Experimentally, LiBO2 (P21/c) has an optical gap of 7.56 eV (vacuum-UV transmission cutoff). DFT-HSE06 predicts that LiBO2 in I-42d has a calculated band gap of 9.2 eV. Experimentally, KNO3 (Pnma) has a density of 2.1126 g/cm³ (273 K) and a cohesive energy of 1804.1 kJ/mol (298 K). r2SCAN+rVV10 gives KNO3 phase IV in No. 62 a density of 2.26 g/cm³, an energy above competing phases of 7 meV/atom and a cohesive energy of 3.94 eV/atom. isotropic Eliashberg theory in r2SCAN gives Zr4N3 in No. 166 a superconducting temperature by isotropic Eliashberg theory of 6.4 K. r2SCAN, with independent particles predicts that BiSc5Se4 in No. 71 has a film's extinction coefficient k at 365 nm of 1.32 and a film's refractive index n at 365 nm of 2.30. HSE06, with r2SCAN's spin-orbit correction predicts that GaAl3N4 in No. 6 has a calculated band gap in the photodiode of 4.92 eV. Boltzmann equation in the hybrid HSE06, with Hg's mass set to 66 predicts that CuHg2GaS4 in I-4 (temperature: 300, mass of: Hg, mass: 66.0) has a mean lattice thermal conductivity at 300 K by the Boltzmann equation in HSE06, with one element's mass changed of 2.96 W/(m K), a lattice thermal conductivity in its best direction at 300 K by the Boltzmann equation in HSE06, with one element's mass changed of 2.99 W/(m K), a lattice thermal conductivity in its worst direction at 300 K by the Boltzmann equation in HSE06, with one element's mass changed of 2.91 W/(m K), a ratio of the best direction's lattice thermal conductivity to the worst's at 300 K by the Boltzmann equation in HSE06, with one element's mass changed of 1.03, a mean lattice thermal conductivity with one isotope of each element at 300 K by the Boltzmann equation in HSE06, with one element's mass changed of 2.97 W/(m K) and a mean width of the phonons, as a share of their frequency, at 300 K by the Boltzmann equation in HSE06, with one element's mass changed of 4.10 %. r2SCAN's bands fitted to HSE06's (with spin-orbit coupling) predicts that In2TeSe in No. 187 has a band gap of the bands used, in HSE06 with spin-orbit coupling of 0.59 eV. DFT-r2SCAN predicts that ScTi2N2 in R-3m has a mean ε2 of the transitions between bands from 800 to 2500 nm of 23.9, a mean absorption of a small sphere in water from 700 to 1350 nm of 6.7 μm² per μm³ and a mean absorption of a small sphere in water from 400 to 700 nm of 18.2 μm² per μm³. r2SCAN with independent particles and HSE06's gap, at long wavelengths predicts that LiCa3RuO6 in No. 167 (gap: HSE06, wavelength: 193, thickness: 500) has a long-wave refractive index by independent particles of 2.17 and a long-wave birefringence by independent particles of 0.019. In the lab, MnSi (P213) shows a formation enthalpy of -14.48 kcal/mol (298 K). optB86b-vdW predicts that FeSi-type MnSi has a formation energy of -0.5 eV/atom. In experiments on LaC2 (I4/mmm), the formation enthalpy is -17 kcal/mol, or -0.246 eV/atom (298 K). DFT-r2SCAN gives tetragonal LaC2 a formation energy of -0.3 eV/atom. Experiment gives NaPdPS4 (I4/mcm) a volume of 23.33 Å³/atom (diffraction). r2SCAN+rVV10 gives NaPdPS4 in I4/mcm a volume of 23 Å³/atom. DFT-r2SCAN predicts that the (103) surface of PbHfS3 in Pnma has a surface energy of 0.3 J/m2. DFT-r2SCAN gives Th2Cu2Sn in No. 65 a density of 10.28 g/cm³, an energy above competing phases of 5 meV/atom, a cohesive energy of 4.96 eV/atom and a states at Fermi level of 0.80 per eV per atom. r2SCAN+rVV10 gives RbTl2Sn2 (213) in No. 139 a work function of 3.5 eV. DFT-r2SCAN predicts that hcp Fe in P63/mmc has a formation energy of 0.2 eV/atom. DFT-r2SCAN gives the (116) surface of TiIr3Al2 in P4/mmm a surface energy of 2.5 J/m2. DFT-r2SCAN gives Sc5AsSe5 in No. 12 a shear modulus of 51 GPa and a Young's modulus of 124 GPa. DFT-r2SCAN gives Hf5NbC6 in No. 12 a resistivity at 300 K of 16 μΩ cm. DFT-r2SCAN gives DyNi3Be2 in No. 191 (remark: 4f moments left out) a magnetic moment of 0.0 μB/atom. phonons alone in r2SCAN, at 300 K gives Zr4Cu3 in No. 139 a mean free path of electrons at 300 K of 4.1 nm and a phonon-limited resistivity at 300 K of 40.18 μΩ cm. DFT-r2SCAN gives Zr8O3N4 in No. 166 a resistivity at 300 K of 67 μΩ cm. r2SCANh predicts that TbAgTe2 in No. 113 has a static dielectric constant of 17. Experimentally, SnO2 (phase not stated) has a band gap of 3.5 eV (approximate value, undoped n-type). G0W0 with the Wannier-Mott model (from r2SCAN) gives pyrite-type SnO2 in No. 205 (remark: estimated for the indirect exciton, with the direct one at 2.92 eV, and with the binding by the Wannier-Mott model) a calculated optical gap by G0W0 and the Bethe-Salpeter equation of 2.81 eV.